First-principles data

Compound	Symmetry	Method	Result	measured
Cs2ZnMn2S4	P4_2/nnm	DFT-HSE06	calculated band gap Eg 3.66 eV	-
CsErO(OH)2	Cmc2_1	DFT-r2SCAN	calculated density 5.70 g cm⁻³; energy above the lowest-energy combination of other phases 117 meV atom⁻¹	-
UIrGe	P-62m	DFT-r2SCAN	largest local moment 2.04 Bohr magnetons; μ_0M_s 0.45 T; absolute value of the spin polarization at EF 76 %; energy of the lowest non-ferromagnetic order relative to the ferromagnetic state 15 meV per magnetic atom	UIrGe (orthorhombic TiNiSi-type, antiferromagnetic, Pnma): ordered moment 0.36 μB (for U, neutron diffraction)
ScNbO4	Pc	DFT-r2SCAN	net spin moment 0.00 Bohr magnetons per atom	-
Na3Fe5O9	P-1	r2SCAN+U	calculated smallest direct gap 1.91 eV	-
Sr2AlSbO6	I4/mmm	DFT-r2SCAN	calculated density 5.92 g cm⁻³; energy above the lowest-energy combination of other phases 16 meV atom⁻¹; cohesive energy of the solid 5.45 eV atom⁻¹	-
ReNi2Os	Cmcm	DFT-r2SCAN	calculated density 16.56 g cm⁻³; energy above the lowest-energy combination of other phases 108 meV atom⁻¹; cohesive energy of the solid 6.19 eV atom⁻¹; electronic density of states at the Fermi level N(EF) 0.76 per eV per atom	-
RbPt3Hg5	P6/mmm	DFT-r2SCAN	formation energy per atom -0.20 eV atom⁻¹	-
YInN2	R-3m	DFT-r2SCAN	formation energy per atom -0.95 eV atom⁻¹	-
Na2PdH3	P4/mmm	DFT-HSE06	calculated band gap Eg 1.07 eV	-
NaNbV2O8	Pnma	r2SCAN+rVV10	V/N 14.5 A^3/atom	-
RbLuF4	P4/mmm	DFT-r2SCAN	formation energy per atom -3.90 eV atom⁻¹	-
Cs2MgPb4	Imm2	DFT-PBE	V/N 53.1 A^3/atom	-
SmAgS2	R-3m	vdW-DF-cx	formation energy per atom -1.33 eV atom⁻¹	-
NaClF4	C2/m	DFT-r2SCAN	V/N 13.9 A^3/atom	-
MgW2O6	P4_2/mnm	DFT-r2SCAN	calculated density 8.28 g cm⁻³; energy above the lowest-energy combination of other phases 55 meV atom⁻¹; cohesive energy of the solid 6.27 eV atom⁻¹	-